GeBiSbTe4, 2D sheet
functional: WC
calculated electronic band gap: 0.40 eV

CuAu-ordered Ga2SbAs, +0.75% biaxial strain in the (100) plane
functional: r2SCAN
lowest zone-center optical phonon frequency (negative if imaginary): 68.08 1/cm

α-B, +1.2% shear strain between [1-100] and [0001]
functional: PBE0@PBE
calculated Eg^dir: 2.933 eV
expt.: B (amorphous): smallest direct gap 2.08 eV (298 K, onset of direct absorption, tentative assignment, 0.37 um film, optical absorption)

MnGe4Se2Te3 (I4mm), +2% uniaxial strain along [001], other dimensions held
functional: SevenNet-l3i5 (machine-learned potential)
strain energy: 1.461 meV atom⁻¹
tension-positive uniaxial stress: 0.893 GPa

NbW7 (Im-3m)
functional: PBEsol
N(E) within ~0.2 eV of EF: 0.441 states/eV per atom

VSnS4 (P2/m)
functional: HSE06
remark: not the ground state
calculated electronic band gap: 0.00 eV

InGa2AlP4 (Cm)
functional: r2SCAN
calculated Eg^dir: 1.526 eV

BaAl2ZrO6 (R32), at 12 GPa
functional: SevenNet-l3i5 (machine-learned potential)
atomic volume: 10.4 Å^3/atom

CaFe2ZrO6 (R3)
functional: PBE
magnetic moment per atom: 0.00 μB/atom

CaCNSb (R3m), at 1 GPa
functional: MACE-MPA-0 (machine-learned potential)
lowest zone-center optical phonon frequency (negative if imaginary): 90.32 1/cm

KLaMoO4 (P4/nmm)
functional: AM05+U
N(E) within ~0.4 eV of EF: 0.343 states/eV per atom
spin polarisation near the Fermi level: 83.30 %
highest spin magnetic moment among all atomic sites: 1.595 μB

PtNiSi2 (Pmc21), -2% uniaxial strain along [010]
functional: PBE
atomic volume: 13.7 Å^3/atom

In2PAs (I-42d), +1.5% uniaxial strain along [001]
functional: PBEsol
remark: doubtful: so small a gap may close between the k-points
calculated electronic band gap: 0.04 eV

NbSeS, 2D sheet, on the lattice of MoSeS
functional: GFN1-xTB (tight binding)
N(E) within ~0.2 eV of EF: 1.550 states/eV per atom

InGaP2 (P3m1), P3m1 order with 12% unlike pairs
functional: LDA
atomic volume: 22.1 Å^3/atom

alpha-WO3 (P4/nmm)
functional: PBEsol
calculated electronic band gap: 0.47 eV
expt.: WO3 (P21/c): band gap 2.7 eV (n-type)

Al3InB2N6 (P1)
functional: HSE06
calculated electronic band gap: 4.54 eV

zinc-blende HfN
functional: r2SCAN
atomic volume: 14.5 Å^3/atom
expt.: HfN (Fm-3m): volume 11.53 Å³/atom (diffraction)

spinel CuGa2O4
functional: r2SCAN
magnetic moment per atom: 0.14 μB/atom

CaTiAsBr (Pmm2), on the lattice of CaTiAsI
functional: PBE
average Fermi velocity: 2.037 10⁵ m/s
highest spin magnetic moment among all atomic sites: 1.399 μB

Rb4CuFeF8 (I4/mcm)
functional: PBE+U
atomic volume: 18.2 Å^3/atom

ScSb (Fm-3m), on the lattice of ScSe
functional: LDA
elastic stiffness c44: 19.35 GPa
Poisson's ratio νH in the Hill approximation: 0.347

gray antimony (Sb), at 8 GPa
functional: PBEsol
calculated electronic band gap: 0.00 eV
expt.: Sb (amorphous) at ambient pressure: band gap 0.1 eV

NASICON-type RbSn2P3O12, +0.8% uniaxial strain along [0001]
functional: PET-MAD-S 1.6 (machine-learned potential)
strain energy: 0.373 meV atom⁻¹
tension-positive uniaxial stress: 1.100 GPa

MgCdSn2O6 (R3), at 16 GPa
functional: PBE
calculated electronic band gap: 2.04 eV

η-Cu2In (P63/mmc), on the lattice of Ni2In
functional: PBE
N(E) within ~0.2 eV of EF: 0.177 states/eV per atom

Ga3As2Sb (P3m1)
functional: PET-OMAD-S (machine-learned potential)
atomic volume: 24.6 Å^3/atom

PbGe2SiO8 (Cmmm)
functional: MACE-MPA-0+D3(BJ) (machine-learned potential)
E_form: -1.84 eV atom⁻¹

Zr3CN (R-3), -1% biaxial strain in the (0001) plane
functional: PET-OMat-S (machine-learned potential)
atomic volume: 14.8 Å^3/atom

PdAu (R-3m), +0.8% biaxial strain in the (0001) plane
functional: r2SCAN
atomic volume: 16.4 Å^3/atom

Si6GeC5 (P31m)
functional: PBE0@PBE
calculated Eg^dir: 2.931 eV

Ba3Zr2S7 (I4/mmm), -2.4% biaxial strain in the (001) plane
functional: PBE
strain energy: 14.07 meV atom⁻¹
mean in-plane stress σ∥ (positive = tensile): -3.675 GPa